DFT results

Formula; Symmetry; Theory; Result; measured
Bi3GaS6; Cmc21; r2SCAN+rVV10; hydrostatic bulk modulus 60.0 GPa; -
VCrC; P3m1; DFT (r2SCAN); "ε2 at 0.5 eV excluding the intraband (Drude) term 50; ε2 at 0.75 eV excluding the intraband (Drude) term 40; ε2 at 1 eV excluding the intraband (Drude) term 44; ε2 at 1.25 eV excluding the intraband (Drude) term 41; ε2 at 1.5 eV excluding the intraband (Drude) term 35; ε2 at 2 eV excluding the intraband (Drude) term 32"; -
Zr6Pt7Ga16; Fm-3m; DFT (r2SCAN); density of states at the Fermi energy including spin-orbit interaction 0.27 per eV per atom; -
PbSnS2; Pmc21; r2SCAN+rVV10 shifted to the HSE06 gap; "calculated absorption onset energy minus bandgap 0.49 eV; direct optical absorption onset E_onset at 10 μm⁻¹ 2.12 eV; 589 nm absorption coefficient due to k-conserving transitions 9.7 per μm; ideal solar conversion efficiency of a 0.5 micron thick PV cell without phonon-assisted absorption 19.1 %"; -
CaPd3Ga5; Cmcm; DFT (r2SCAN); "reflectivity (450 nm) 52 %; reflectivity (550 nm) 57 %; reflectivity (633 nm) 64 %; reflectivity (650 nm) 65 %"; -
LaRu3Si7; R-3c; DFT (r2SCAN); "nearest-neighbour Ru–Si distance 2.44 Å; nearest-neighbour La–Ru distance 3.07 Å"; -
InVO4; I41/amd; DFT (r2SCAN); "EFG tensor eigenvalue Vzz for In 12.7 ×10²¹ V/m²; EFG asymmetry (In) 0.00; abs(CQ) for In 236 MHz; highest nuclear quadrupole resonance frequency of indium 39.4 MHz; EFG tensor eigenvalue Vzz for V -1.20 ×10²¹ V/m²; EFG asymmetry (V) 0.00"; -
ZnNiGeO4; Cmcm; r2SCAN+U shifted to the HSE06 gap; "direct optical absorption onset E_onset at 1 μm⁻¹ 4.09 eV; calculated absorption onset energy minus bandgap 0.53 eV; direct optical absorption onset E_onset at 10 μm⁻¹ 4.91 eV; 589 nm absorption coefficient due to k-conserving transitions 0.00 per μm; ideal solar conversion efficiency of a 0.5 micron thick PV cell without phonon-assisted absorption 0.0 %"; -
Tm2YbS4; Pnma; DFT (r2SCAN); "C11 120 GPa; C12 43.1 GPa; C13 54.7 GPa; C22 155 GPa; C23 34.8 GPa; C33 123 GPa"; -
Sr2Pd3Ag; P63/mmc; DFT (r2SCAN); volume 21.1 Å³ per atom; -
Gd2MnSbO7; Imma; r2SCAN+U; "effective mass of holes in the c direction 0.94 m_e; m*h,b 4.0 m_e; mh* (∥ a) 7.0 m_e"; -
GdCuSn; P63mc; DFT (r2SCAN); "maximum sphere-projected spin moment 7.11 μ_B; stabilization energy of the best altermagnetic state over the best competing magnetic state -17 meV per magnetic atom"; ordered moment = 6 μB (polycrystal, for Gd, 4 K, neutron powder diffraction)
RbCuMgTe2; Cmme; r2SCAN+rVV10 shifted to the HSE06 gap; "direct optical absorption onset E_onset at 1 μm⁻¹ 3.25 eV; calculated absorption onset energy minus bandgap 0.31 eV; direct optical absorption onset E_onset at 10 μm⁻¹ 3.86 eV; 589 nm absorption coefficient due to k-conserving transitions 0.00 per μm; ideal solar conversion efficiency of a 0.5 micron thick PV cell without phonon-assisted absorption 2.4 %"; -
KTlNpCl6; P-31c; r2SCAN+rVV10; heat of formation -2.02 eV per atom; -
BaCaZnIn; F-43m; DFT (r2SCAN); "Bader partial charge averaged over Ba sites 1.04 e; Bader partial charge averaged over Ca sites 1.33 e; Bader partial charge averaged over Zn sites -0.92 e; Bader partial charge averaged over In sites -1.45 e"; -
Y2TaRuSi2; P-4m2; DFT (r2SCAN); "Drude plasma frequency 2.79 eV; r.m.s. Fermi speed 3.23 ×10⁵ m/s; ρ·λ 21.9 ×10⁻¹⁶ Ω m²; plasma frequency along the direction where it is lowest 1.67 eV; largest principal plasma frequency 3.21 eV; ρ0λ along the best axis 17.1 ×10⁻¹⁶ Ω m²"; -